| Formula | Space group | Method | Remark | Volume [Å^3/atom] | experimental value |
|---|---|---|---|---|---|
| monoclinic AlGa₃Ge₄Se₄ | Pm | r²SCAN+D3(BJ) | - | 24.1 | - |
| monoclinic Ir₅Co | P2/m | DFT (r2SCAN) | - | 13.7 | - |
| monoclinic Ba₂SnPbOs₂O₁₂ | C2 | DFT (PBEsol) | - | 16.1 | - |
| tetragonal Ni₂CuAl₃ | P4/mmm | DFT (PBEsol) | - | 12.1 | - |
| HfZrPd2Ge2 | Cm | DFT (r2SCAN) | - | 17.6 | - |
| Hf4Mn2FeCo5 | C2/m | DFT (r2SCAN) | doubtful | 14.2 | - |
| tetragonal Hf₂O | P4₂/mnm | r²SCAN+D3(BJ)-ATM | - | 15.3 | - |
| monoclinic BaAsF | C2/m | DFT (r2SCAN) | - | 24.7 | - |
| hexagonal Zr₃Ta₃Si₂Ge | P-62m | DFT (PBEsol) | - | 17.7 | - |
| orthorhombic TlKS | Pnma | DFT (PBEsol) | - | 29.3 | - |
| tetragonal Sr₄Mg₃ | I4/mmm | DFT-LDA | - | 36.1 | - |
| Pb2SiGe7 | Imm2 | DFT (r2SCAN) | - | 25.7 | - |
| Sr2Pt2AlGa3Si2 | C2 | SG4 | - | 19.3 | - |
| PtOF2 | Pca21 | r²SCAN+D3(BJ) | - | 11.4 | - |
| monoclinic CaAg₂ | C2/c | PET-OMAD-S (machine-learned potential) | - | 22.3 | CaAg2 (Imma): volume 23.05 Å³/atom (diffraction) |
| Nb3Ga2C | P4132 | PET-OMAD-S (machine-learned potential) | - | 14.4 | - |
| orthorhombic Hf₃Pt₂PdZnIn₂ | Amm2 | DFT (PBEsol) | - | 18.0 | - |
| orthorhombic Au₂Al | Pnma | PET-OMat-S (machine-learned potential) | - | 16.9 | - |
| cubic Cu₄CdSn₃Bi₄ | P-43m | MS-PBEl | - | 23.6 | - |
| CdGa4Sb4Te | Cm | SG4 | - | 29.5 | - |
| triclinic Y₄SeS₄ | P-1 | DFT (r2SCAN) | - | 24.4 | - |
| hexagonal Hf₄SnC₂Se | P-6m2 | DFT (r2SCAN) | - | 16.6 | - |
| orthorhombic Cu₂ZnSiTe₄ | Fmm2 | SevenNet-l3i5 (machine-learned potential) | - | 27.2 | - |
| Cs2MgI4 | I4/mmm | MACE-MPA-0 (machine-learned potential) | - | 47.6 | - |
| orthorhombic Mg₃Pd₃Ga₂ | Cmcm | DFT (r2SCAN) | - | 17.0 | - |
| tetragonal Zr₈Ni₂AlGa | P422 | DFT (r2SCAN) | - | 19.5 | - |
| tetragonal YTaO₄ | I4₁md | hybrid DFT (HSE06) | - | 13.1 | YTaO4 (P2/c): volume 12.21 Å³/atom (diffraction) |
| low-temperature orthorhombic NaCN | Pmmn | PET-MAD-S 1.6 (machine-learned potential) | - | 15.7 | - |
| tetragonal ErTiSi | P4/nmm | PET-OMat-S (machine-learned potential) | - | 20.1 | - |
| tetragonal CrP | I4₁md | PET-OMat-S (machine-learned potential) | - | 12.3 | CrP (Pnma): volume 12.47 Å³/atom (diffraction) |
| Y5LuRu4Ni2 | I4/mmm | PET-OMat-S (machine-learned potential) | - | 19.3 | - |
| Fe | Fm-3m | PET-OMat-S (machine-learned potential) | - | 10.3 | volume 11.58 Å³/atom (diffraction) |